Simulation summary

[r2SCAN meta-GGA] tetragonal YSbO4 (space group I4_1/amd): volume = 14.7 Å³/atom
[AM05] rhombohedral CdMnO2 (space group R-3m) (remark: doubtful): electronic density of states near the Fermi level (within about 0.2 eV) = 0.167 states/eV per atom, degree of spin polarisation around E_F = 84.80 %
[DFT (PBEsol)] cubic V3Ge (space group Pm-3m): formation energy from the elements = -0.25 eV/atom [experiment: V3Ge (cubic, Pm-3n): formation enthalpy -141.2 kJ/mol (298 K)]
[mBJ] tetragonal CaAl2HfO6 (space group I-42m): hole effective mass m_h* harmonically averaged over directions = 1.188 mₑ
[DFT (PBE)] cubic Sc3Tl (space group Pm-3m) (remark: without LO-TO splitting): highest Γ-point phonon frequency = 218 1/cm
[HSE06+D3(BJ)] B1 NaF: calculated bandgap = 8.26 eV [experiment: optical gap 10.6 eV (lowest absorption peak)]
[MS2] orthorhombic ordered Mg2Hf0.5Ti0.5S4 (space group P222_1): volume = 20.7 Å³/atom
[DFT (PBE)] orthorhombic Cs2AgTaS4 (space group Fddd) (remark: doubtful): CBM effective mass = 2.44 mₑ
[AM05] tetragonal LaInPb (space group I4_1md) (remark: doubtful: it includes the strain energy of another functional's geometry): formation energy from the elements = -0.34 eV/atom
[DFT (PBE)] orthorhombic Sr5Rh10Ni4B10 (space group Fmmm): maximum spin magnetic moment on a single atom = 0.000 μB
[DFT (PBEsol)] CoPtSi2 (space group P4/mmm): ρ = 10.44 g/cm^3, average nearest-neighbour interatomic distance = 2.470 Å, unit-cell parameter a = 2.824 Å, mean Pt-site bond distance (CN = 14) = 2.764 Å
[DFT-LDA] rhombohedral GeSi2N4 (space group R3m), under 10 GPa pressure: volume = 8.4 Å³/atom
[HSE06 hybrid DFT] tetragonal MgGeO2 (space group P4/nmm): calculated smallest direct gap = 2.244 eV
[DFT (PBE)] tetragonal ordered PbZr0.5Hf0.5O3 (space group P4/mmm): volume = 14.6 Å³/atom
[PET-OMat-S (machine-learned potential)] tetragonal HfZn2Al (space group P4/mmm): formation energy from the elements = -0.32 eV/atom
[LAK] siderite (FeCO3) (space group R-3c), -0.8% isotropic strain within the (0001) plane: electronic density of states near the Fermi level (within about 0.2 eV) = 0.826 states/eV per atom, degree of spin polarisation around E_F = -100 %, maximum spin magnetic moment on a single atom = 3.687 μB [experiment: unstrained FeCO3 (calcite type, R-3c): ordered moment 5 μB (for Fe, neutron diffraction)]
[SevenNet-0 (machine-learned potential)] monoclinic Li2CO3, +0.8% isotropic strain within the (001) plane: volume = 10.4 Å³/atom [experiment: unstrained Li2CO3 (C2/c): volume 9.88 Å³/atom (diffraction)]
[DFT (PBEsol)] MnCoNi6 (space group P4/mmm), +2% uniaxial strain along [001]: electronic density of states near the Fermi level (within about 0.2 eV) = 1.169 states/eV per atom, degree of spin polarisation around E_F = -61.68 %, maximum spin magnetic moment on a single atom = 3.227 μB, strain energy = 2.501 meV per atom, uniaxial stress σ (positive in tension) = 3.703 GPa
[DFT-LDA] rhombohedral Al4Ga3As7 (space group R3m), shear strain of +0.75% between the [1-100] and [0001] directions: hole effective mass m_h* harmonically averaged over directions = 0.122 mₑ
[DFT-LDA] cubic Mn4Ni3Pd (space group Im-3m), under 4 GPa pressure: volume = 11.4 Å³/atom
[DFT (PBE)] trigonal Al3NPAs (space group P3m1), +1% isotropic strain within the (0001) plane: volume = 18.3 Å³/atom
[DFT (PBEsol)] B2 NiMn (space group Pm-3m), shear strain of +4.5% between the [001] and [110] directions: total magnetic moment per atom = 2.15 μB/atom
[r2SCAN meta-GGA] orthorhombic PtSi (space group Pnma), +4.5% shear strain between [001] and [100]: electronic density of states near the Fermi level (within about 0.2 eV) = 0.222 states/eV per atom
[DFT-LDA] orthorhombic Cd2SeSO8 (space group Amm2): hole effective mass m_h* harmonically averaged over directions = 1.518 mₑ
[rigid-ion Morse (force field)] tetragonal Ca2ZrSnO6 (space group P4/mmm), under 7.5 GPa pressure: volume = 13.0 Å³/atom
[GW (G0W0@LDA)] cubic SrTiO3 (space group Pm-3m), +2% biaxial strain in the (001) plane, other dimensions held: calculated smallest direct gap = 3.699 eV [experiment: unstrained SrTiO3 (cubic perovskite, Pm-3m): smallest direct gap 3.75 eV (Γ-Γ)]
[PET-MAD-S 1.6 (machine-learned potential)] tetragonal ordered Si0.5Ge0.5O2 (space group I4_1md), under uniaxial strain of -1% in the [001] direction: lowest optical phonon frequency at Γ (imaginary shown as negative) = 196.0 1/cm
[PET-OMat-S (machine-learned potential)] tetragonal La2CrO6 (space group I-42m), -1% isotropic strain within the (001) plane: volume = 15.8 Å³/atom [experiment: unstrained La2CrO6 (C2/c): volume 14.26 Å³/atom (diffraction)]
[rigid-ion Morse (force field)] rutile SnO2 (space group P42/mnm): bulk modulus K = 214 GPa [experiment: bulk modulus 212.3 GPa (rutile)]
[optB86b-vdW] rhombohedral V2Te3 (space group R-3), -1% isotropic strain within the (0001) plane: total magnetic moment per atom = 0.80 μB/atom
[PBE+D3(BJ)] α-cristobalite SiO2 (space group P4_12_12): structural energy difference relative to the Pna21 form = -1.83 meV per atom
[DFT (PBE)] rhombohedral BaTiO3, -2.4% isotropic strain within the (0001) plane: unit-cell parameter a = 5.588 Å, lattice constant c = 7.117 Å, ρ = 6.036 g/cm^3, average nearest-neighbour interatomic distance = 2.063 Å, distance from barium to the closest atom in its first coordination shell = 2.786 Å, maximum distance from Ba to its first-shell neighbors = 2.954 Å [experiment: unstrained BaTiO3 (P4mm): density 6 g/cm³ (300 K); unstrained BaTiO3 (R3m): a = 5.655, c = 6.953 Å (diffraction)]